Computed values

When a substitutional B impurity at the Zn site in O<sub>6</sub>PtSr<sub>3</sub>Zn [R-3c, no. 167] (sublattice concentration 1/4) is calculated with PBEsol, the substitution energy is 0.70 eV.
We ran PBEsol on a neutral Y interstitial in Y2ScGa9 [P4/mmm] (24-atom cell, from the pure elements) (remark: doubtful) and found that its formation energy is 1.77 eV.
When DyNi2P2 [I4/mmm] is calculated with MS0, the volume is 13.8 Å³ per atom.
We ran PBEsol+DMFT on a Cd atom occupying an In lattice site (Cd(In)) in cubic Cu6InO8 [Fm-3m, no. 225] (1 in every 4 substituted) and found that its largest lasting moment of a d shell in the paramagnet is 0.556 μB and its largest instantaneous moment of a d shell is 0.902 μB.
We ran rVV10 on a neutral Se vacancy (site 2 of 2) in ZrSe2 [P63/mmc] (36-atom cell) and found that its density of states within about 0.4 eV of the Fermi level is 0.332 states/eV per atom.
We ran r2SCAN on a Pb atom occupying a Sn lattice site (Pb(Sn)) in rhombohedral Na3Sn2F6Cl [R-3c, no. 167] (1 in every 4 substituted) and found that its substitution energy is -0.04 eV.
We ran vdW-DF3-opt1 on orthorhombic CaCuIn2 [Cmcm, no. 63] (remark: doubtful: it includes the strain energy of another functional's geometry) and found that its formation energy is -0.36 eV per atom.
We ran HSE06+D3(BJ) on a neutral interstitial H atom (H(i)) in monoclinic ordered Sn0.5Ge0.5S0.25Se1.75 [Pm, no. 6] (supercell size: 24 atoms) and found that its calculated widest gap near the Fermi level is 0.587 eV and its calculated gap between filled and empty levels is 0.000 eV.
When a Cu atom occupying a Mg lattice site (Cu(Mg)) in double perovskite MgLa2GeO6 (1 in every 4 substituted) is calculated with DSH (remark: doubtful), the calculated widest gap near the Fermi level is 6.883 eV.
When the laurionite-type HPbOI(010) surface (6.3 Å thick layer) is calculated with HSE06, the calculated smallest direct gap is 3.760 eV.
We ran r2SCAN on a Se atom occupying a P lattice site (Se(P)) (next to 2 Al and 2 In) in monoclinic InAl2P2Sb [Cm, no. 8] (12.5% Se substitution) and found that its calculated widest gap near the Fermi level is 1.288 eV and its calculated gap between filled and empty levels is 0.000 eV.
When orthorhombic CaZrO3 [Pnma] is calculated with MACE-MPA-0 (machine-learned potential), the formation energy is -3.41 eV per atom. When it is measured, the formation enthalpy is -1766.9 kJ/mol (perovskite, 298.15 K).
When tetragonal La4YGa5 [P4/mmm, no. 123] is calculated with r2SCAN+SOC, the volume is 25.9 Å³ per atom.
When trigonal NaHgBiF6 [P3, no. 143] is calculated with HSE06, the calculated widest gap near the Fermi level is 4.689 eV and the calculated gap between filled and empty levels is 4.689 eV.
When orthorhombic FeAsO4 [Pmn2_1, no. 31] is calculated with r2SCAN (remark: not the ground state; doubtful), the hole mass (harmonic mean over directions) is 1.376 m_e.
When a Ru atom occupying a Nb lattice site (Ru(Nb)) (7-fold site) in tetragonal Nb5Se4 [I4/m, no. 87] (1 in every 15 substituted) is calculated with HSE06, the substitution energy is 1.53 eV.
We ran r2SCAN on monoclinic ordered Y2NiSi0.5Ge1.5 [Cm, no. 8] (remark: doubtful: it includes the strain energy of another functional's geometry) and found that its formation energy is -0.88 eV per atom.
We ran LDA on a neutral S-on-Ni antisite (S(Ni)) in gersdorffite-P213 (NiAsS) (relative to the pure elements, supercell of 24 atoms) (remark: doubtful: it includes the strain energy of another functional's geometry) and found that its formation energy is 1.63 eV.
When a thin (110)-oriented layer of TiRu2Ni3Al4 (t ≈ 8 Å, outermost Al atoms replaced with Si) is calculated with HSE12s, the work function is 4.71 eV.
We ran r2SCAN on trigonal Ba2SrFe2SnO9 [P-3m1, no. 164] and found that its elastic constant C13 is 86.28 GPa, its elastic constant C33 is 310.1 GPa, its elastic constant C44 is 85.58 GPa, its largest spin moment on one atom is 3.396 μB, its Poisson's ratio (Hill average) is 0.253 and its longitudinal speed of sound in a polycrystal is 6.648 km/s.
When a Pd atom occupying a Ni lattice site (Pd(Ni)) in hexagonal Ni3ZnSi2 [P6/mmm, no. 191] (1 in every 18 substituted) is calculated with optPBE-vdW (remark: doubtful: it includes the strain energy of another functional's geometry), the substitution energy is 0.17 eV.
We ran r2SCAN on orthorhombic MgAgLa4HgSn [Pmmm, no. 47] (remark: doubtful: the cell and its end members may not have kept one structure) and found that its energy of mixing from Mg2La4HgSn and Ag2La4HgSn in the Pmmm structure is 17.04 meV/atom.
We ran PET-OMAD-S (machine-learned potential) on orthorhombic Ta2NbMo9 [Immm, no. 71] and found that its volume is 15.8 Å³ per atom.
We ran HSE06 on the trigonal TlMnSbI6(11-20) surface [P312, no. 149] (11.3 Å thick layer) and found that its surface energy is 0.09 J/m².
When the monoclinic HgZn2S3(110) surface [P2_1, no. 4] (3.8 Å thick layer) is calculated with r2SCAN+D3(BJ), the calculated band gap is 2.62 eV.
We ran r2SCAN on monoclinic MgAs4 [P2_1/c, no. 14] and found that its volume is 23.4 Å³ per atom. Experimentally, MgAs4 (P41212) has a volume of 22.91 Å³/atom (diffraction).
We ran r2SCAN on a neutral O vacancy (V(O)) (next to 4 Ca and 1 Pt) in orthorhombic Ca2PtO4 [Pbam, no. 55] (relative to the pure elements, supercell of 28 atoms) and found that its formation energy is 3.83 eV.
We ran r2SCAN on Hg substituting for In in Nb3In [P4/mmm] (1 in 8) and found that its density of states within about 0.4 eV of the Fermi level is 0.620 states/eV per atom.
We ran r2SCAN-L on monoclinic NbW2AlN4 [Pm, no. 6] and found that its density of states within about 0.4 eV of the Fermi level is 0.360 states/eV per atom.
When a neutral Zn-on-Rh antisite (Zn(Rh)) in tetragonal HfRh2Zn [P4/mmm, no. 123] (relative to the pure elements, supercell of 32 atoms) is calculated with SevenNet-0 (machine-learned potential), the formation energy is 1.25 eV.
We ran r2SCAN on a neutral Nb vacancy (V(Nb)) in tetragonal Ti2NbGe2 [P4/mbm, no. 127] (supercell size: 40 atoms) and found that its density of states within about 0.4 eV of the Fermi level is 0.564 states/eV per atom.
We ran HSE06 on the orthorhombic YPd6Zn5(010) surface [Cmmm, no. 65] (18.5 Å thick layer) and found that its work function is 4.14 eV.